DFT results

AgLi₂AsSeS₃ (Cm); MACE-MPA-0 (machine-learned potential); volume: 22.5 Å³/atom
TaCa₆SO₇ (F4̄3m); PBEsol; volume: 15.3 Å³/atom
Pt₃Pd₅V₄ (C2), +3% biaxial strain in the (001) plane; PBEsol; volume: 14.4 Å³/atom
CuBiO2 (P21/m); PBEsol+U+D3; volume: 15.8 Å³/atom
Au (Fm-3m), -2.4% uniaxial strain along [110]; PBEsol; volume: 16.9 Å³/atom; vs experiment: unstrained Au (Fm-3m): volume = 16.96 Å³/atom (diffraction)
Pt₃Ti₂ZrSi₃ (P3m1), -1% biaxial strain in the (0001) plane; r2SCAN; volume: 17.4 Å³/atom
Mn8N (Fm-3m); PBEsol (remark: doubtful); volume: 10.1 Å³/atom
Ta₃NaRb₂S₉ (P3̄m1); r2SCAN; volume: 22.8 Å³/atom
CoFe₆ (R3̄m), at 4.5 GPa; MACE-MPA-0 (machine-learned potential); volume: 11.6 Å³/atom
Ni₅PtCo (R3m); MACE-MPA-0 (machine-learned potential); volume: 11.9 Å³/atom
InPdAu₂ (I4/mmm); HSE06; volume: 17.6 Å³/atom
C8H12Cl4N4O2V2 (P-1), at 1 GPa; PET-OMat-S+D3(BJ) (machine-learned potential); volume: 12.1 Å³/atom; vs experiment: C8H12Cl4N4O2V2 (P-1) at ambient pressure: volume = 13.76 Å³/atom (120 K, diffraction)
VBAsO (P4/nmm); SevenNet-0 (machine-learned potential); volume: 13.9 Å³/atom
NaNbO₃ (sodium niobate) (Pm3̄m), at 2 GPa; r2SCAN; volume: 12.2 Å³/atom; vs experiment: NaNbO3 (Pm-3m) at ambient pressure: volume = 12.24 Å³/atom (diffraction)
Ga₂In₂PSb₃ (P3m1), -0.8% biaxial strain in the (0001) plane; optPBE-vdW; volume: 30.9 Å³/atom
vanadium aluminum carbide MAX phase; PBEsol; volume: 11.7 Å³/atom